crystal, symmetry, case, functional, result, observed
rhombohedral MgPb3S3Se, R3m, -, optB88-vdW, calculated energy band gap 0.35 eV, -
rhombohedral Al5Ga2P7, R3m, -, PET-OMat-S+D3(BJ) (machine-learned potential), atomic volume 20.2 Å^3/atom, -
monoclinic HfScZr3, Cm, "biaxially strained by +2.4% in the (001) plane, cell otherwise fixed", r2SCAN, density of states within about 0.2 eV of the Fermi energy 1.482 states/eV per atom; E_strained − E_unstrained 15.52 meV/atom; average in-plane stress (σxx + σyy)/2 (tensile > 0) 4.210 GPa, -
trigonal CSi5, P3m1, at 2 GPa, HSE06, calculated energy band gap 0.00 eV, -
orthorhombic AlCr2Fe, Pmmm, (001)-plane biaxial strain: +2.4%, r2SCAN, wavenumber of the lowest-lying optical phonon at the Brillouin zone centre (negative if imaginary) 130.9 1/cm, -
BaSrCa2Zn2Te6, Amm2, -, r2SCAN, ΔHf -1.48 eV/atom, -
orthorhombic AuBa2P2Pd, Amm2, -, r2SCAN, atomic volume 25.1 Å^3/atom, -
orthorhombic AlK3P2, Ibam, -, r2SCAN+SOC, atomic volume 28.9 Å^3/atom, AlK3P2 (P-1): volume = 29.67 Å³/atom (diffraction)